Simulation summary

With MACE-MPA-0 (machine-learned potential), we obtain for FeNi2 (I4/mmm, #139) a V/N of 11.3 Å3/atom. With DFT (r2SCAN), we obtain for YLuTa2O8 (P2, #3) a V/N of 12.1 Å3/atom. With revPBE, we obtain for MnFePt2 (Pmmm, #47) a D(E) averaged from about 0.4 eV below to about 0.4 eV above EF of 0.620 states/eV per atom and a maximum spin magnetic moment on a single atom of 3.412 μB. Calculations on Ta2O5 (Cmmm, #65) (uniaxially strained by -1% along [010]) with CHGNet 0.3.0 (machine-learned potential) (remark: without LO-TO splitting) yield a highest phonon wavenumber at q = 0 (without LO–TO splitting) of 801 cm⁻¹. Calculations on ordered Li2MgSi0.5Sn0.5 (Cmm2, #35) (uniaxial strain ∥ [001]: +2%, transverse dimensions constant) with MACE-MPA-0 (machine-learned potential) yield an elastic strain energy of 1.014 meV per atom and a uniaxial stress (tension positive) of 0.869 GPa. Calculations on Pb2SeTe (P4mm) (+1% uniaxial strain along [001]) with DFT (r2SCAN) yield an elastic strain energy of 0.591 meV per atom and a uniaxial stress (tension positive) of 0.603 GPa. Calculations on Ta3AlC2 (P63/mmc) (-2.25% biaxial strain in the (0001) plane) with DFT-PBEsol yield a D(E) averaged from about 0.4 eV below to about 0.4 eV above EF of 0.155 states/eV per atom. Calculations on YNbO4 (Cmmm, #65) with HSE06@PBE yield a calculated band gap of 4.30 eV. Measurements on YNbO4 (monoclinic fergusonite, C2/c) find a band gap of 4.56 eV (powder, 300 K, diffuse reflectance). Calculations on Cu2CdSiSe4 (I-4) with DFT-PBEsol yield an average electron effective mass of 0.06 m_0. With DFT (r2SCAN), we obtain for AlB2-type HfB2 a V/N of 9.9 Å3/atom. In the lab, it shows a volume of 9.90 Å³/atom (diffraction). With LAK, we obtain for ZrP (Fm-3m, #225) a calculated band gap of 0.00 eV. Calculations on PbZn2 (P63/mmc, #194) with optB86b-vdW yield a V/N of 20.2 Å3/atom. Calculations on Ba2H6CoO6 (P21/c, #14) with DFT-PBE yield a lattice parameter a of 5.974 Å, a lattice parameter b of 6.509 Å, a c lattice constant of 10.30 Å, a calculated density of 4.372 g/cc, a mean distance to the closest neighbouring atom of 1.276 Å and a ∠(a, c) of the conventional cell of 124.2 degrees. When it is measured, a = 6.085 Å (298 K, diffraction, on the paper's own axes). With PET-OMAD-S (machine-learned potential), we obtain for ZnO (uniaxially strained by -1.5% along [0001]) a V/N of 11.7 Å3/atom. When unstrained ZnO (P63mc) is measured, the volume is 11.90 Å³/atom (293 K, diffraction). With DFT (LDA), we obtain for EuGe2 (P6/mmm, #191) a V/N of 21.3 Å3/atom. With DFT-PBEsol, we obtain for CoAl2O4 (Fd-3m, #227) (remark: doubtful: it includes the strain energy of another functional's geometry) a heat of formation of -2.37 eV atom⁻¹. Experiment gives it a formation enthalpy of -1948.9 kJ/mol (298 K). With DFT-PBE, we obtain for ordered PdGe0.5Si0.5 (Pmm2, #25) a heat of formation of -0.32 eV atom⁻¹. With DFT-PBE, we obtain for ordered Sn0.5Si0.5O2 (I41md, #109) an average electron effective mass of 0.26 m_0. Calculations on GeC (P3m1, #156) with PET-MAD-S 1.6+D3(BJ) (machine-learned potential) yield a V/N of 11.8 Å3/atom. With DFT-PBE, we obtain for Pd2Na (P63/mmc, #194) ((0001) plane strained biaxially by -1.2%) a V/N of 18.0 Å3/atom. With PBE+D3(BJ), we obtain for MoReTe4 (P-6m2, #187) (at 1.5 GPa) a V/N of 23.1 Å3/atom. With DFT-PBE, we obtain for BaZrNi10 (P6/mmm) (-1% biaxial strain in the (0001) plane) a D(E) averaged from about 0.4 eV below to about 0.4 eV above EF of 1.155 states/eV per atom, a degree of spin polarisation around EF of -33.66 %, a maximum spin magnetic moment on a single atom of 0.396 μB, an elastic strain energy of 2.605 meV per atom and a direction-averaged in-plane stress σip (positive for tension) of -2.714 GPa. With HSEsol, we obtain for a freestanding sheet of InSe a calculated band gap of 2.50 eV. With DFT-PBEsol, we obtain for Pb2TiRuO6 (P4/mmm) (remark: doubtful: it includes the strain energy of another functional's geometry) a heat of formation of -1.73 eV atom⁻¹.